DFT results

[HSE06] tetragonal GaY5Te4 (space group I4/m): calculated band gap including spin-orbit coupling = 0.00 eV
[r2SCAN+rVV10] rhombohedral USc3Rb4Te8 (space group R-3m): calculated band gap including spin-orbit coupling = 0.00 eV
[r²SCAN] Pd3Bi2Se2 (space group C2/m): calculated band gap including spin-orbit coupling = 0.00 eV; vs lab value: band gap 0 eV (a metal, no gap)
[r²SCAN] hexagonal Zr6BBi2 (space group P-62m): calculated band gap including spin-orbit coupling = 0.00 eV
[r²SCAN] Co2Rh5Pt2 (space group C2/m): calculated band gap including spin-orbit coupling = 0.00 eV
[r²SCAN] orthorhombic AlIrRhY2 (space group Imm2): calculated band gap including spin-orbit coupling = 0.00 eV
[HSE06] Pd2TeSe2 (space group P21/m): calculated band gap including spin-orbit coupling = 0.00 eV
[HSE06] cubic Ta2Lu2O7 (space group Fd-3m): calculated band gap including spin-orbit coupling = 0.00 eV
[r2SCAN+rVV10] monoclinic Pu2ThRb3Se6 (space group C2/m): calculated band gap including spin-orbit coupling = 0.00 eV
[r²SCAN] tetragonal Ti4BBi2 (space group I4/m): calculated band gap including spin-orbit coupling = 0.00 eV
[r2SCAN+rVV10] monoclinic Y6Sb3TeSe2 (space group C2/m): calculated band gap including spin-orbit coupling = 0.00 eV
[HSE06] monoclinic SrSbBr (space group P21/m): calculated band gap including spin-orbit coupling = 0.17 eV
[r2SCAN+U+rVV10] tetragonal CrFr2I4 (space group I4/mmm): calculated band gap including spin-orbit coupling = 0.00 eV
[r²SCAN] rhombohedral AlPt2Ba (space group R-3m): calculated band gap including spin-orbit coupling = 0.00 eV
[HSE06] SrAuP (space group P-6m2): calculated band gap including spin-orbit coupling = 0.00 eV
[HSE06] monoclinic Ca2CI (space group P2/m): calculated band gap including spin-orbit coupling = 0.00 eV
[r²SCAN] monoclinic SnRu2La2 (space group C2/c): calculated band gap including spin-orbit coupling = 0.00 eV
[r²SCAN] tetragonal ZrGeSb (space group P4/nmm): calculated band gap including spin-orbit coupling = 0.00 eV
[r²SCAN] PaCrAl (space group C2/m): calculated band gap including spin-orbit coupling = 0.00 eV
[HSE06] Ba2Zn2SnAs4 (space group C2/m): calculated band gap including spin-orbit coupling = 0.00 eV
[r²SCAN] hexagonal Pb3Ag3Eu2Ca (space group P-6m2): calculated band gap including spin-orbit coupling = 0.00 eV
[r2SCAN+U+rVV10] Rb2NaMnI6 (space group R-3m): calculated band gap including spin-orbit coupling = 0.00 eV
[r²SCAN] cubic Hf3NpBa4O12 (space group Im-3m): calculated band gap including spin-orbit coupling = 1.59 eV
[r2SCAN+rVV10] La4Mn3Sb8 (space group I-42m): calculated band gap including spin-orbit coupling = 0.00 eV